Computed values

At the HSE level, Hf3V3Ag4 (Amm2) shows a density of states within about 0.4 eV of the Fermi energy of 0.671 states/eV per atom.

At the MS-PBEl level, the (100) surface plane of PtTi2 (I4/mmm) (7.8 Å thin film) (remark: doubtful: it includes the strain energy of another functional's geometry) shows a surface energy σ of 2.42 J/m^2.

According to WC, the (001) surface plane of ZnAuFe (P4/nmm) (9.5 Å thin film) has a net magnetic moment μ of 0.79 μ_B/atom.

According to GGA-PBEsol, neutral antisite Ti on the Ag sublattice (TiAg) (4-fold site) in Ag3Ti3S8 (R-3m) (supercell size: 28 atoms, reference: pure elements) has an E_form of -2.33 eV.

According to LDA, Cl on the C site (ClC) in AlTi2C MAX phase (substitution level 1/8) (remark: doubtful: it includes the strain energy of another functional's geometry) has a substitutional energy of 0.89 eV.

According to r²SCAN, a neutral Rb antisite on the K site in tetragonal Ca2 K1 Rb1 Sb2 (P4mm) (24-atom host supercell, chemical potentials taken from the elemental phases) has an E_form of -0.05 eV.

At the HSE level, a neutral Pt vacancy (VPt) (next to 5 Se and 1 Te) in Pt4SSe4Te3 (Cm) (supercell size: 24 atoms, reference: pure elements) (remark: doubtful: it includes the strain energy of another functional's geometry) shows an E_form of 3.02 eV.

At the HSEsol level, a two-dimensional crystal of MoSeTe (Pnnm) (1-layer-thick film) shows a calculated bandgap energy of 1.83 eV.

According to vdW-DF-C09, the (100) surface of HfNb2Si2 (P4/mbm) (13.6 Å film) has a density of states within about 0.2 eV of the Fermi energy of 0.642 states/eV per atom.

According to HSE, KAs4O6Br (P6/mmm) has a lattice parameter along the a axis of 5.263 Å and a unit-cell parameter c of 9.245 Å. In experiments on KAs4O6Br (P6/mmm), a = 5.257, c = 8.955 Å (diffraction).

At the PET-OMat-S+D3(BJ) (machine-learned potential) level, Li on the W site (LiW) in 2H-WSe2 (substitution level 1/18) shows a substitutional energy of 1.81 eV.

At the HISS level, the (010) surface plane of CuAgO2 (P2_1/c) (6.5 Å thin film) shows an electron affinity of 5.37 eV.

At the HSE06+D3 level, Zr3SSe5 (Cm) shows a lattice parameter along the a axis of 6.502 Å, a unit-cell parameter b of 11.26 Å, a unit-cell parameter c of 6.283 Å, a ρ of 5.058 g/cm^3, a mean nearest-neighbour distance of 2.624 Å and a Zr–neighbour distance averaged over the 6 closest atoms of 2.662 Å.

According to HSE, the (100) surface of GdAlO3 perovskite (Pnma) (5.3 Å film) has an electron affinity of 2.07 eV.

At the r²SCAN level, V3Lu2O8 (C2/m) shows a largest local magnetic moment (spin contribution) of 1.681 μB.

At the LDA level, YIr2GaSi (P4/nmm) shows a calculated bandgap energy of 0.00 eV.

At the HSE level, P on the O site (PO) in rutile SnO2 (P4_2/mnm) (12.5% P-doped) shows a calculated maximum bandgap in the neighbourhood of the Fermi energy of 0.750 eV, a calculated HOMO-LUMO gap of 0.750 eV, a cell spin magnetic moment of 1 μB and a largest local magnetic moment (spin contribution) of 0.567 μB. Experimentally, undoped SnO2 (P42/mnm) has a band gap of 3.6 eV (300 K, optical).

According to r²SCAN+rVV10, AlCo2Si2 (P-3m1) has a density of states within about 0.4 eV of the Fermi energy of 0.318 states/eV per atom.

According to r²SCAN, the (111) surface plane of MnSb2 (Pa-3) (3.7 Å thin film) has a net magnetic moment μ of 0.98 μ_B/atom.

According to r²SCAN+rVV10, neutral antisite W on the Se sublattice (WSe) (next to 3 W) in WTaSe4 (P-6m2) (supercell size: 24 atoms, reference: pure elements) has an E_form of 5.51 eV.

According to r²SCAN, Ni on the In site (NiIn) in a sheet of ordered In0.5Ga0.5Te (substitution level 1/9) has a lattice parameter along the a axis of 4.197 Å, a thickness d from the bottommost to the topmost atom of 5.351 Å, an avg. dopant–NN distance (4 neighbors) of 2.451 Å and an areal strain based on area per atom of -0.561 %.

According to DD-PBE0, Sn3HfS5Se3 (Pm) has a calculated maximum bandgap in the neighbourhood of the Fermi energy of 1.042 eV and a calculated HOMO-LUMO gap of 1.042 eV.

According to r²SCAN, Co on the Cr site (CoCr) in CrRb2H5 (P4/mmm) (substitution level 1/4) (remark: not the ground state) has a cell spin magnetic moment of 9 μB and a largest local magnetic moment (spin contribution) of 2.369 μB.

At the HISS level, a sheet of NiCl2 (P63mc) (3 layers) (remark: doubtful) shows an effective mass of electrons of 1.28 m₀.